Simulation summary

Within GGA-PBEsol, trigonal In4GaAlP6 in P3m1, #156 is found to have a bulk modulus of 71 GPa. Within r²SCAN, tetragonal TiAgAl2 in P4mm, #99 is found to have a lattice constant a of 2.968 Å, a lattice constant c of 7.381 Å, a density of 5.356 g/cm³ and a mean distance to the nearest neighbour of 2.722 Å. monoclinic SnTaNbO6 in Cm, #8 was studied in r²SCAN, where its energy of formation equals -2.58 eV/atom. hexagonal Li6AgAuO2 in P-6m2, #187 was studied in r²SCAN (remark: without LO-TO splitting), where its top optical phonon equals 702 cm-1. Within HSE, monoclinic ordered GaP0.5Sb0.5 in C2/m, #12 is found to have an energy of formation of 0.01 eV/atom. Within PET-OMAD-S (machine-learned potential), triclinic Zn2Hg4Se3S3 in P1, #1 (at the lattice parameters of Cd2Hg4Se3S3) (remark: without LO-TO splitting) is found to have a top optical phonon of 258 cm-1. Within GGA-PBEsol, tetragonal AgZn2GaSe4 in I-42m, #121 (+1.2% uniaxial deformation along [110]) is found to have a lowest optical phonon at the zone centre (negative if imaginary) of 44.80 cm⁻¹. Within GGA-PBEsol, tetragonal ordered Nb0.5Ta0.5Al3 in P4/mmm, #123 (remark: doubtful: the average over energy may be far from the value at the Fermi level itself, and can even change the other way) is found to have a density of states within about 0.2 eV of the Fermi level of 0.142 states/eV per atom. monoclinic Ba2CdC3N6 in C2/m, #12 was studied in TPSS (remark: doubtful: it includes the strain energy of another functional's geometry), where its energy of mixing from CdCN2 and BaCN2 in the R-3m structure equals 23.61 meV/atom. orthorhombic Ba2WO5 in Pnma, #62 (+3.6% strain along [100], no Poisson relaxation) was studied in GGA-PBEsol (remark: without LO-TO splitting), where its top optical phonon equals 819 cm-1. orthorhombic germanium(IV) oxide in Pna21, #33 was studied in ωB97X, where its theoretical band gap equals 10.68 eV. Measurements on GeO2 (rutile, P42/mnm) find a band gap of 4.68 eV (10 K, optical absorption). orthorhombic Co2TaSi2 in Fmmm, #69 was studied in DFT-LDA, where its density of states within about 0.4 eV of the Fermi level equals 0.571 states/eV per atom. monoclinic barium triselenide in C2/m, #12 was studied in PET-OMat-S+D3(BJ) (machine-learned potential), where its energy of formation equals -1.06 eV/atom. Within DFT-LDA, cubic BTaO4 in F-43m, #216 is found to have a static permittivity of 4.7. Within DFT-LDA, rhombohedral LaPtNiSi in R3m, #160 is found to have a theoretical band gap of 0.00 eV. Within DFT-LDA, tetragonal MgSc2Ru in P4/mmm, #123 is found to have an energy of formation of -0.39 eV/atom.